With MS1, we obtain for ZrSiC2 [Pmc21, orthorhombic] (remark: doubtful: the gap is so narrow that the bands may be crossed or inverted) a computed energy band gap of 0.1 eV.

With HSE06, we obtain for Zn2Hg4MgTe7 [Imm2, orthorhombic] a computed energy band gap of 0.8 eV.

With HSE06, we obtain for IrTa2 [I4/mmm, tetragonal] (ε_[001] = -1%, uniaxial) an electronic density of states near the Fermi level (within about 0.2 eV) of 0.757 states/eV per atom and an average vF of 4.386 10⁵ m/s.

Calculations on cinnabar CdTe [P3121] with HSE06 (remark: doubtful) yield a computed energy band gap of 0.9 eV. In the lab, CdTe (F-43m) shows a band gap of 1.44 eV (298 K).

With evGW0@r2SCAN, we obtain for BiTiBaNaO6 [F-43m, cubic] a computed energy band gap of 2.8 eV.

With BEEF-vdW, we obtain for Zn3Ni4Fe [P4/mmm, tetragonal] (+1% equibiaxial strain in (001)) a computed energy band gap of 0.0 eV.

Calculations on Fe7Mn [I4/mmm, tetragonal] with BEEF-vdW (remark: doubtful: it includes the strain energy of another functional's geometry) yield a formation energy per atom of 0.1 eV per atom.

Calculations on PtCo [P-3m1, trigonal] (+0.5% equibiaxial strain in (0001)) with LAK yield an electronic density of states near the Fermi level (within about 0.2 eV) of 0.688 states/eV per atom, an average vF of 4.728 10⁵ m/s, a spin polarization near EF of -48.32 %, a largest atomic spin magnetic moment of 2.154 Bohr magnetons, an energy relative to the unstrained structure of 0.856 meV/atom and a half-trace of the in-plane stress tensor (compression negative) of 1.852 GPa. Experiment gives unstrained PtCo (CuAuI type, P4/mmm) an ordered moment of 1.6 μB (for Co, ordered).

With HSE06, we obtain for orthorhombic iron disilicide a computed Eg^dir of 1.753 eV and a reciprocal of the direction-averaged inverse hole effective mass of 0.263 m_e. Measurements on it find a smallest direct gap of 0.85 eV (beta, optical) and a hole mass of 0.9 m_e (multi-band fit to Udono's measured conductivity).

Calculations on phenacite-type trigermanium tetranitride with PBEsol yield a me* of 0.25 m_e.

With r2SCAN+D3(BJ), we obtain for Ga4Se3S [P63mc] (-2.4% uniaxial strain along [1-100]) a me* of 0.43 m_e.

With TM, we obtain for Ru2Si [P-62m, hexagonal] a R at 589 nm of 63.47 %, an index of refraction at 589 nm of 2.793, an extinction coefficient k at 589 nm of 4.024, an index of refraction at 193 nm of 1.811 and an extinction coefficient k at 193 nm of 1.935.

Calculations on SnSc2O [P63/mmc, hexagonal] with OFR2 yield a volume of 16 A^3/atom.

With r2SCAN, we obtain for D022 TaPd3 [I4/mmm] (at 20 GPa) an electronic density of states near the Fermi level (within about 0.2 eV) of 0.315 states/eV per atom and an average vF of 5.868 10⁵ m/s.

Calculations on Ba2SnO4 [Fddd] with rigid-ion Morse (force field) yield a volume of 21 A^3/atom. As measured, Ba2SnO4 (I4/mmm) has a volume of 16.17 Å³/atom (diffraction).

Calculations on C4H20Al4Cl2P2O6 [P-1, triclinic] with SCAN (remark: doubtful) yield a reciprocal of the direction-averaged inverse hole effective mass of 2.472 m_e.

With vdW-DF2, we obtain for TiWCoAl6 [P2] an electronic density of states near the Fermi level (within about 0.2 eV) of 0.637 states/eV per atom.

With PBEsol, we obtain for Co2YCaSi [Imm2, orthorhombic] (with the lattice vectors of CaYCo2Ga) an electronic density of states near the Fermi level (within about 0.2 eV) of 0.923 states/eV per atom, a polycrystalline shear modulus in the Voigt-Reuss-Hill approximation of 34.84 GPa, a modulus of elasticity (Hill average) of 90.46 GPa, a Poisson's ratio (Voigt–Reuss–Hill average) of 0.298, a polycrystalline longitudinal sound velocity of 4.860 km s⁻¹ and a transverse sound velocity vt of the polycrystalline aggregate of 2.605 km s⁻¹.

Calculations on LaCr4Se8 [R-3m] (spins ferromagnetic) with LAK (remark: doubtful: it includes the strain energy of another functional's geometry) yield a formation energy per atom of -1.0 eV per atom.

Calculations on W2RuAg [P4/mmm] with PET-OMat-S (machine-learned potential) yield an elastic stiffness c44 of 143.5 GPa and a Poisson's ratio (Voigt–Reuss–Hill average) of 0.316.

With PBEsol, we obtain for CuIr3Ti2Si4 [P-4m2, tetragonal] a lowest zone-center optical phonon frequency (negative if imaginary) of 54.10 cm^-1.

With HSE06, we obtain for CuBC4N4 (copper(I) tetracyanoborate) [P-43m, cubic] (+1% equibiaxial strain in (110)) a volume of 16 A^3/atom.

Calculations on C15 Ir2U with LDA (remark: doubtful) yield a volume of 17 A^3/atom. Experimentally, Ir2U (Fd-3m) has a volume of 17.64 Å³/atom (diffraction).

Calculations on GaIn2Te2S [P4mm, tetragonal] (pressure: 4 GPa) with TM yield an electronic density of states near the Fermi level (within about 0.2 eV) of 0.400 states/eV per atom.

With PBEsol, we obtain for AgCO3 [R-3c, rhombohedral] (+1% equibiaxial strain in (0001)) an electronic density of states near the Fermi level (within about 0.2 eV) of 0.493 states/eV per atom, an energy relative to the unstrained structure of 0.792 meV/atom and a half-trace of the in-plane stress tensor (compression negative) of 1.288 GPa.

Calculations on C12H4Cl4Se2S4 [P-1, triclinic] with HSE06 yield a computed Eg^dir of 0.355 eV.

Calculations on ordered RuSi0.75Ge0.25 [R3, rhombohedral] (ε_[1-100] = +2.4%, uniaxial) with r2SCANh (remark: doubtful) yield a computed energy band gap of 0.6 eV.

With r2SCAN, we obtain for Al12NiCu [R-3, rhombohedral] (-1.5% uniaxial deformation along [11-20], cell otherwise fixed) an electronic density of states near the Fermi level (within about 0.4 eV) of 0.375 states/eV per atom.

Calculations on IrZrSi [Pnma, orthorhombic] with MACE-MPA-0 (machine-learned potential) yield a polycrystalline shear modulus in the Voigt-Reuss-Hill approximation of 99.39 GPa, a modulus of elasticity (Hill average) of 254.2 GPa, a Poisson's ratio (Voigt–Reuss–Hill average) of 0.279, a polycrystalline longitudinal sound velocity of 5.544 km s⁻¹, a transverse sound velocity vt of the polycrystalline aggregate of 3.070 km s⁻¹ and a Debye temperature from elastic constants of 401.2 K.

Calculations on GdOCl [P4/nmm] (+1.5% uniaxial strain along [001]) with HSE06 yield a computed energy band gap of 6.0 eV.

With PET-OMat-S (machine-learned potential), we obtain for Pd2Y2O5 [P42/m, tetragonal] an elastic stiffness c44 of 16.75 GPa, a Poisson's ratio (Voigt–Reuss–Hill average) of 0.378, a polycrystalline longitudinal sound velocity of 5.196 km s⁻¹, a transverse sound velocity vt of the polycrystalline aggregate of 2.305 km s⁻¹ and a Debye temperature from elastic constants of 331.6 K.

Calculations on RbSeO2F [P21/m, monoclinic] (+0.8% equibiaxial strain in (001)) with r2SCAN+rVV10 yield a computed energy band gap of 4.1 eV.